[GGA-PBEsol] HfTiGe₂(010) slab in P2₁/m, 5.7 Å film: mean nearest-neighbor separation = 2.569 angstrom, slab thickness d between the centres of the outermost atoms = 4.179 angstrom, shortest interatomic distance = 2.517 angstrom
[r²SCAN] GaAlAsSb in P3m1, (11-20) surface, 4.2 Å film: mean nearest-neighbor separation = 2.449 angstrom, slab thickness d between the centres of the outermost atoms = 2.858 angstrom, shortest interatomic distance = 2.396 angstrom
[vdW-DF-C09] GeSb₂Se₄, point defect Te_Se (site 4 of 4) in a sheet, 1 in 16 (remark: doubtful): CBM depth below vacuum = 4.65 eV
[SevenNet-l3i5 (machine-learned potential)] tetragonal SrTiO₃, neutral point defect Ti_Sr, 40-atom cell, from the pure elements: formation energy E_f = 3.61 eV
[PET-OMat-S (machine-learned potential)] HfTi₂N₃ in C2/c: bulk modulus K = 253 GPa
[GGA-PBE] ZrTiO₄ in C2 (remark: doubtful: it includes the strain energy of another functional's geometry): enthalpy of formation = -3.19 eV per atom [measured: ZrTiO4 (alloy, Pbcn): formation enthalpy = -2024 kJ/mol (298 K, oxide-melt solution calorimetry)]
[rev-vdW-DF2] GeSb₂S₄ in R3m, neutral point defect V_S (site 4 of 4), 28-atom cell, from the pure elements: formation energy E_f = 1.67 eV
[GGA-PBEsol] Li₂CuVS₄ in P-42m: polycrystalline shear modulus in the Voigt-Reuss-Hill approximation = 8.57 GPa, isotropic Young's modulus in the Voigt–Reuss–Hill (VRH) scheme = 22.26 GPa, Γ-point frequency of the computational cell's topmost phonon branch = 495.8 cm-1, νH = 0.298, polycrystalline longitudinal elastic wave velocity vl = 3.615 km/s, speed of sound (shear waves, polycrystal) = 1.938 km/s
[GGA-PBE] tetragonal PbTiO3 in P4mm, Zr substituting for Ti, 1 in 6: substitution energy = -0.63 eV
[PBE+D3(BJ)] 2H beta-GaSe, 2D sheet, 2 layers: effective mass of electrons = 0.14 mₑ
[GGA-PBEsol] Hf₃Si₃N₈ in Imm2 (remark: doubtful): hole eff. mass (directional harmonic avg.) = 2.055 mₑ
[PET-OMat-S (machine-learned potential)] corundum-type In₂O₃ in R-3c: average volume per atom = 13.3 Å³/atom [measured: volume = 12.61 Å³/atom (diffraction)]
[GGA-PBE] CsRbAu₂Se₂ in Amm2: average ε∞ = 4.343, n_avg (long-wavelength limit, mean over directions) = 2.084
[PBE+D3(BJ)] CuInP₂Se₆ in P-31c, 2D sheet, 2 layers: CBM depth below vacuum = 4.84 eV
[rSCAN] Si₂GeN₄(010) slab in P2₁/m, 7.5 Å film (remark: doubtful: it includes the strain energy of another functional's geometry): surface energy per unit area = 2.71 J/m2
[r²SCAN+D4] 4H-CdI₂, point defect S_I (site 1 of 2), 1 in 16 (remark: doubtful): net spin magnetization integrated over the cell = 1 μ_B